Compound & Symmetry & System & experiment & Method & Remark & Result \\
\hline
rock-salt SiC & Fm-3m & +1% biaxial strain in the (001) plane & unstrained SiC (6H, P63mc): band gap = 3.02 eV (298 K) & GFN1-xTB (tight binding) & - & computed bandgap 2.76 eV \\
CoNiGeSi & P4mm & - & - & r²SCAN & doubtful & N(E) within ~0.2 eV of E$_F$ 0.467 states/eV per atom \\
CrPtS$_4$ & P2/m, monoclinic & - & - & rev-vdW-DF2 & - & unit cell dimension a 5.005 angstrom; length of lattice vector b 3.497 angstrom; c lattice constant 5.993 angstrom; density 5.942 g/cm3; avg. NN distance r$_{NN}$ 2.369 angstrom; lattice parameter β (conventional cell) 90.42 ° \\
AgCu$_2$Sn & Fm$\bar{3}$m, cubic & +1.5% (111) biaxial strain & - & DFT-LDA & - & computed bandgap 0.00 eV \\
Ge$_2$Si$_3$ & R3m, rhombohedral & under +3.6% shear between [11$\bar{2}$0] and [0001] & - & GGA-PBE & - & E$_{strained}$ − E$_{unstrained}$ 4.559 meV atom⁻¹; stress in shear 1.877 GPa \\
CdGa$_2$GeN$_4$ & I$\bar{4}$, tetragonal & - & - & HSE06@PBE & - & computed direct band gap 2.072 eV \\
Ba2LaNbO6 & C2/m & -3% biaxial strain in the (100) plane & unstrained Ba2LaNbO6 (C2/m): volume = 16.10 Å³/atom (diffraction) & GGA-PBEsol & - & average volume per atom 15.4 Å3/atom \\
GaAl2P3 & P3m1 & on the lattice of GaAl2As3 & - & DFT-LDA & without LO-TO splitting & highest Γ-point phonon frequency 397 cm-1 \\
LiFeO2 & R3m & - & - & GGA-PBE & not the ground state & average electron speed at the Fermi level 1.341 10⁵ m/s; electron spin polarization in an energy window around E$_F$ 12.90 % \\
MgO2 & R-3m & - & - & RPBE & - & average volume per atom 10.7 Å3/atom \\
WRuIr$_2$O$_8$ & Cmmm, orthorhombic & +1% (010) biaxial strain & - & DFT-LDA & - & N(E) within ~0.4 eV of E$_F$ 0.442 states/eV per atom \\
ZrO2 & P42/nmc & - & - & AM05 & doubtful & hole conductivity effective mass (directional harmonic mean) 1.514 m₀ \\
WMoSe$_4$ & P$\bar{6}$m2, hexagonal & - & Mo0.5W0.5Se2 (monolayer, P63/mmc): optical gap = 1.57 eV (monolayer, 300 K, photoluminescence) & HSE & - & computed bandgap 1.28 eV \\
Mn$_3$AlC & Pm$\bar{3}$m, cubic & - & ordered moment = 1.25 μB (perovskite type, for Mn) & DFT-LDA & - & N(E) within ~0.2 eV of E$_F$ 0.805 states/eV per atom; electron spin polarization in an energy window around E$_F$ -18.02 %; largest atomic spin magnetic moment 0.996 Bohr magnetons \\
Rh$_4$SbAs & R$\bar{3}$m, rhombohedral & - & - & GGA-PBEsol & - & average volume per atom 16.5 Å3/atom \\
ScTi$_3$C$_4$ & Cmmm, orthorhombic & +3% (010) biaxial strain & - & TPSS & - & computed bandgap 0.00 eV \\
AlMn & Pm-3m & - & - & SCAN & not the ground state; doubtful & N(E) within ~0.4 eV of E$_F$ 1.381 states/eV per atom \\
NaBiNb$_2$O$_6$ & P4/mmm, tetragonal & 10 GPa & - & GGA-PBE & - & average volume per atom 12.5 Å3/atom \\
ZrSn$_2$N$_4$ & Pm, monoclinic & - & - & PET-MAD-S 1.6 (machine-learned potential) & - & arithmetic mean of the Voigt and Reuss shear moduli 25.36 GPa; E$_{Hill}$ 70.13 GPa \\
Al$_4$PAs$_3$ & R3m, rhombohedral & -3% (0001) biaxial strain & - & PET-MAD-S 1.6 (machine-learned potential) & - & average volume per atom 21.3 Å3/atom \\
Na$_5$MnO$_5$ & C2/c, monoclinic & AFM stacking of FM (001) layers & - & GGA-PBEsol & - & density 2.914 g/cm3; avg. NN distance r$_{NN}$ 1.997 angstrom \\
Hf$_2$SnPtS$_8$ & P2/m, monoclinic & [100] axis strained uniaxially by -1.6% & - & revPBE & - & hole conductivity effective mass (directional harmonic mean) 0.674 m₀ \\
LiVNBr & P$\bar{6}$m2, hexagonal & 4 GPa & - & PBE+D3(BJ) & - & average volume per atom 11.8 Å3/atom \\
FeBC & P6$_3$mc, hexagonal & +1% (11$\bar{2}$0) biaxial strain & - & GGA-PBE & - & magnetic moment per atom 0.89 μ_B/atom \\
Ge$_3$SnO$_8$ & C2/m, monoclinic & - & - & SevenNet-l3i5 (machine-learned potential) & - & average volume per atom 10.4 Å3/atom \\
HfGeSi$_2$O$_8$ & Immm, orthorhombic & - & - & PBEsol+U & - & frequency of the lowest Γ-point optical mode (negative values denote imaginary frequencies) 43.46 cm-1 \\
AlBNAs & P$\bar{6}$m2, hexagonal & - & - & PET-OMat-S+D3(BJ) (machine-learned potential) & - & average volume per atom 16.8 Å3/atom \\
HfTi$_2$W$_3$N$_6$ & P3m1, trigonal & - & - & r²SCAN & - & average volume per atom 10.2 Å3/atom \\
w-boron nitride & - & - & Debye temperature = 1400 K (wurtzite, 300 K) & GGA-PBE & - & Debye temperature from elastic wave velocities 1897 K \\
CaHgI3 & R3c, #161 & - & - & GGA-PBEsol & - & density 5.418 g/cm3; avg. NN distance r$_{NN}$ 3.136 angstrom; unit cell dimension a 7.795 angstrom; c lattice constant 21.72 angstrom; mean distance between the I site and its first-shell neighbors 3.136 angstrom \\
Y$_2$Sc$_3$N$_5$ & C2/m, monoclinic & -0.75% (001) biaxial strain & - & GGA-PBEsol & - & longest Y bond length in the first coordination shell 2.396 angstrom; strain along the (001) plane normal 0.389 % \\
W$_3$ReO$_{12}$ & Amm2, orthorhombic & - & - & GGA-PBEsol & - & N(E) within ~0.4 eV of E$_F$ 0.137 states/eV per atom \\